Q: What does BEEF-vdW give for GeO8SiZr2 (space group C2/m)?
A: The volume is 11.0 Å³ per atom.

Task: estimate the HSEsol result for GeTiV (space group I4/mmm).
Answer: density of states within about 0.2 eV of the Fermi level 0.400 states/eV per atom

Q: What does PET-MAD-S 1.6+D3(BJ) (machine-learned potential) give for AlGa2InSe3Te (space group Cm) (remark: without LO-TO splitting)?
A: The highest zone-center phonon frequency is 377 cm⁻¹.

Q: What does PET-OMat-S (machine-learned potential) give for Co3Ni2 (space group I4/mmm)?
A: The volume is 11.0 Å³ per atom.

Task: estimate the PBEsol result for BaGeP2 (space group I-42d).
Answer: hole mass (harmonic mean over directions) 0.343 m_e, shear modulus (Hill average) 23.75 GPa, Young's modulus (Hill average) 61.68 GPa, elastic constant C11 111.0 GPa and elastic constant C12 55.29 GPa

Q: What does r2SCAN give for MgZn3O4 (space group Cmmm) (-1.6% uniaxial strain along [100])?
A: The longest distance from O to its first shell of neighbours is 2.175 Å and the mean transverse strain is 0.485 %.

Task: estimate the SevenNet-0 (machine-learned potential) result for AlAu2 (space group I4/mcm).
Answer: volume 18.6 Å³ per atom

Q: What does LDA give for Sr2Mn2OSe2F2 (space group I4/mmm) (at 12 GPa)?
A: The spin polarisation near the Fermi level is -10.51 % and the largest spin moment on one atom is 3.507 μB.

Task: estimate the PBE0 result for CdZnSi2As4 (space group I-4) (+1% biaxial strain in the (100) plane).
Answer: lowest optical phonon at the zone centre (negative if imaginary) 65.39 cm⁻¹

Task: estimate the r2SCAN result for c-zirconium(IV) oxide.
Answer: static dielectric constant 39.8
Experimentally, it has a static permittivity of 29.3 (cubic).

Q: What does PET-OMat-S (machine-learned potential) give for MgPd2Pt (space group P4/mmm) (-2% isotropic strain within the (001) plane)?
A: The energy relative to the unstrained cell is 3.940 meV/atom and the mean in-plane stress, positive in tension is -2.039 GPa.

Q: What does PET-MAD-S 1.6 (machine-learned potential) give for CuIK2 (space group Cmcm)?
A: The volume is 39.6 Å³ per atom.

Q: What does OFR2 give for Ca2PtIn (space group P4/mmm)?
A: The volume is 23.7 Å³ per atom.

Task: estimate the SevenNet-l3i5 (machine-learned potential) result for Be3Zn3S2Se4 (space group Cm).
Answer: lowest optical phonon at the zone centre (negative if imaginary) 59.42 cm⁻¹

Q: What does SevenNet-l3i5 (machine-learned potential) give for Ba2Ag2S2Se (space group C2/m) (+3% biaxial strain in the (001) plane, other dimensions held)?
A: The energy relative to the unstrained cell is 14.87 meV/atom and the mean in-plane stress, positive in tension is 2.533 GPa.

Task: estimate the PBEsol result for AlPt (space group P2/m) (remark: doubtful: it relaxed to a cell whose proportions differ from the given one's by over 8%).
Answer: density of states within about 0.4 eV of the Fermi level 0.345 states/eV per atom and highest zone-centre vibration of the computed cell 306.0 cm⁻¹

Q: What does PBEsol give for La2O3 (lanthanum sesquioxide) (space group Pbcn)?
A: The lattice constant a is 8.842 Å, the lattice constant b is 6.144 Å, the lattice constant c is 6.184 Å, the density is 6.441 g/cm³, the mean distance to the nearest neighbour is 2.370 Å and the mean distance from La to its 6 nearest neighbours is 2.435 Å.
As measured, La2O3 (P-3m1) has a density of 6.51 g/cm³ (approximate).

Q: What does HSE06 give for In2Ga4PAs5 (space group Pmm2) (-1.2% uniaxial strain along [001])?
A: The lowest optical phonon at the zone centre (negative if imaginary) is 52.72 cm⁻¹.

Q: What does r2SCAN give for VO (vanadium(II) oxide) (space group R-3m)?
A: The volume is 8.8 Å³ per atom.
As measured, VO (Fm-3m) has a volume of 8.74 Å³/atom (diffraction).

Task: estimate the HSE06+D3 result for RhAlBr6 (space group C2).
Answer: lowest optical phonon at the zone centre (negative if imaginary) 73.79 cm⁻¹

Task: estimate the MACE-MPA-0 (machine-learned potential) result for AlB2GaO7Sr (space group R3) (+3% isotropic strain within the (0001) plane).
Answer: lowest optical phonon at the zone centre (negative if imaginary) 47.13 cm⁻¹

Q: What does r2SCAN give for Hf2S (dihafnium sulfide) (space group P63/mmc) (-1.5% isotropic strain within the (0001) plane)?
A: The lowest optical phonon at the zone centre (negative if imaginary) is 77.78 cm⁻¹.

Q: What does M06-HF give for α-quartz silicon(IV) oxide (space group P3221)?
A: The computed band gap is 14.47 eV.
Measurements on SiO2 (P3221) find a band gap of 8.9 eV (α-quartz).

Q: What does LDA give for AuInSb2 (space group P-4m2)?
A: The computed band gap is 0.00 eV.

Q: What does SevenNet-l3i5 (machine-learned potential) give for Cd4STe3 (space group Pmn21)?
A: The elastic Debye temperature is 159.1 K.

Task: estimate the SevenNet-l3i5 (machine-learned potential) result for HgSe (mercury(II) selenide) (space group P3221) (uniaxial strain ∥ [1-100]: -2.25%).
Answer: volume 28.8 Å³ per atom
Measurements on unstrained HgSe (F-43m) find a volume of 27.98 Å³/atom (diffraction).

Q: What does HSE06 give for Mo3Pt2Rh (space group P4/mmm) (remark: doubtful: it includes the strain energy of another functional's geometry)?
A: The formation energy is -0.27 eV per atom.

Task: estimate the r2SCAN+SOC result for AlB2InP4 (space group Pmm2).
Answer: volume 16.8 Å³ per atom

Q: What does optB88-vdW give for L12 PbPt3 (space group Pm-3m)?
A: The volume is 17.7 Å³ per atom.
When it is measured, the volume is 16.71 Å³/atom (diffraction).

Q: What does LDA give for AgFPbTe (space group P4/nmm) (at 3 GPa)?
A: The mean electronic relative permittivity is 13.04 and the long-wavelength refractive index (mean over directions) is 3.612.

Task: estimate the r2SCAN result for Al3Ga2InN6 (space group Cm) (+3% isotropic strain within the (001) plane).
Answer: static dielectric constant 10.4

Task: estimate the CHGNet 0.3.0 (machine-learned potential) result for B2NiY (space group Amm2) (+2.25% uniaxial deformation along [100], cell otherwise fixed).
Answer: lowest optical phonon at the zone centre (negative if imaginary) 108.1 cm⁻¹